Computed values

CdMgSSe [R3m] was studied in DFT (PBEsol) (remark: without LO-TO splitting), where its highest Γ-point phonon frequency equals 357 cm^-1.
GaAl<sub>2</sub>BN<sub>4</sub> [R3m] was studied in PET-OMat-S (machine-learned potential) (remark: without LO-TO splitting), where its highest Γ-point phonon frequency equals 1086 cm^-1.
BaCa3Se4 [P4/mmm] was studied in DFT (r2SCAN) (remark: without LO-TO splitting), where its highest Γ-point phonon frequency equals 229 cm^-1.
Within DFT (PBEsol), In<sub>3</sub>AlAs<sub>2</sub>Sb<sub>2</sub> [Cmm2] (-1% uniaxial strain along [010]) (remark: without LO-TO splitting) is found to have a highest Γ-point phonon frequency of 307 cm^-1.
Within MACE-MPA-0 (machine-learned potential), KB<sub>3</sub>S<sub>5</sub> [P1] (+2.4% uniaxial strain along [010], other dimensions held) (remark: without LO-TO splitting) is found to have a highest Γ-point phonon frequency of 841 cm^-1.
Within DFT (PBEsol), Ni3Sn [Pm-3m] (on the lattice of Ni3Ga) (remark: without LO-TO splitting) is found to have a highest Γ-point phonon frequency of 341 cm^-1.
In<sub>3</sub>GaSe<sub>2</sub>S<sub>2</sub> [Cm] (at 3 GPa) was studied in rVV10 (remark: without LO-TO splitting), where its highest Γ-point phonon frequency equals 278 cm^-1.
Within SOGGA, MgZrF<sub>6</sub> (magnesium hexafluorozirconate) [Fm-3m] (remark: without LO-TO splitting) is found to have a highest Γ-point phonon frequency of 653 cm^-1.
Sn<sub>2</sub>PbSiO<sub>8</sub> [Cmmm] was studied in PET-MAD-S 1.6+D3(BJ) (machine-learned potential) (remark: without LO-TO splitting), where its highest Γ-point phonon frequency equals 796 cm^-1.
Cs<sub>5</sub>AuO<sub>2</sub>S [P4/mmm] was studied in SevenNet-l3i5 (machine-learned potential) (remark: without LO-TO splitting), where its highest Γ-point phonon frequency equals 539 cm^-1.
Within DFT (r2SCAN), MgCd5S6 [R3] (remark: without LO-TO splitting) is found to have a highest Γ-point phonon frequency of 331 cm^-1.
Within hybrid DFT (HSE06), V<sub>3</sub>Pd<sub>2</sub> [I4/mmm] (remark: without LO-TO splitting) is found to have a highest Γ-point phonon frequency of 344 cm^-1.
Within DFT (r2SCAN), Sr<sub>3</sub>Ca<sub>3</sub>Pt<sub>3</sub>Ag<sub>2</sub>Au [C2] (-1.2% biaxial strain in the (100) plane) (remark: without LO-TO splitting) is found to have a highest Γ-point phonon frequency of 189 cm^-1.
Within DFT (r2SCAN), CdS (cadmium sulfide) [P6<sub>3</sub>mc] (at 10 GPa) (remark: without LO-TO splitting) is found to have a highest Γ-point phonon frequency of 352 cm^-1. As measured, CdS (F-43m) has a highest zone-centre phonon of 246 cm⁻¹ (film, 4.1 nm, 100 K, in situ resonant Raman).
Within DFT (LDA), TiBiSe<sub>2</sub> [P-6m2] (remark: without LO-TO splitting) is found to have a highest Γ-point phonon frequency of 353 cm^-1.
Zr<sub>5</sub>In [Cmmm] was studied in DFT (r2SCAN) (remark: without LO-TO splitting), where its highest Γ-point phonon frequency equals 186 cm^-1.
NbV<sub>3</sub>C<sub>4</sub> [Pmm2] was studied in DFT (PBEsol) (remark: without LO-TO splitting), where its highest Γ-point phonon frequency equals 699 cm^-1.
Cs<sub>2</sub>TaNbO<sub>6</sub> [R3m] was studied in PET-OMAD-S (machine-learned potential) (remark: without LO-TO splitting), where its highest Γ-point phonon frequency equals 817 cm^-1.
Within DFT (PBEsol), YNbO<sub>4</sub> (yttrium niobate) [P2/c] (+2.4% uniaxial strain along [100], other dimensions held) (remark: without LO-TO splitting) is found to have a highest Γ-point phonon frequency of 774 cm^-1. As measured, unstrained YNbO4 (M fergusonite (monoclinic), C2/c) has a highest zone-centre phonon of 832 cm⁻¹ (Raman-active modes only, Raman spectroscopy).
Na<sub>2</sub>ThAs<sub>2</sub> [P-3m1] (+2.4% biaxial strain in the (11-20) plane) was studied in DFT (r2SCAN) (remark: without LO-TO splitting), where its highest Γ-point phonon frequency equals 191 cm^-1.
hcp Ag [P63/mmc] (-2% biaxial strain in the (11-20) plane) was studied in hybrid DFT (HSE06) (remark: without LO-TO splitting), where its highest Γ-point phonon frequency equals 175 cm^-1.
Within PET-OMAD-S (machine-learned potential), In2Al2P3As [R3m] (remark: without LO-TO splitting) is found to have a highest Γ-point phonon frequency of 426 cm^-1.
Within DFT (r2SCAN), PbSnSSe [R3m] (-0.8% uniaxial strain along [1-100]) (remark: doubtful: the cells may differ in a second way, such as a distortion that only some of them made, so their differences needn't come from the stated change; without LO-TO splitting) is found to have a highest Γ-point phonon frequency of 231 cm^-1.
Within DFT (PBEsol), In<sub>3</sub>GaPSb<sub>3</sub> [Pm] (+4.5% shear strain between [001] and [010]) (remark: without LO-TO splitting) is found to have a highest Γ-point phonon frequency of 283 cm^-1.